Experimentally, unstrained Ag3AsO4 (P-43n) has a band gap of 1.55 eV (powder, diffuse reflectance). With HSE06, we obtain for Ag3AsO4 (#161) (under uniaxial strain of +1% in the [11-20] direction) a calculated band gap of 1.29 eV.
With HISS, we obtain for Sc2ZrNiCu2Ga3 (Amm2) a calculated band gap of 0.00 eV.
Experiment gives GeSe3 (amorphous) an optical gap of 2.09 eV (film, PECVD, as-deposited, contains hydrogen, Tauc plot). Calculations on GeSe3 (P21/m) with HSEsol yield a calculated band gap of 0.18 eV.
Calculations on Ag2CdGeS2Se2 (#42) with HSE06 yield a calculated band gap of 1.18 eV.
With HSEsol, we obtain for V2PdAg (#123) a calculated band gap of 0.00 eV.
Calculations on SrCaIn2Al2Te8 (P422) with HSE06 yield a calculated band gap of 1.35 eV.
Measurements on ScNbO4 (P2/c) find an optical gap of 4.8 eV (from a fit with excitons, not a Tauc plot, at room temperature, by diffuse reflectance, on a powder). Calculations on ScNbO4 (#65) (under uniaxial strain of +1.6% in the [100] direction) with HSE06 yield a calculated band gap of 3.56 eV.
Calculations on YbRuIn2 (#63) (at the lattice parameters of YbNiIn2) with HSEsol yield a calculated band gap of 0.00 eV.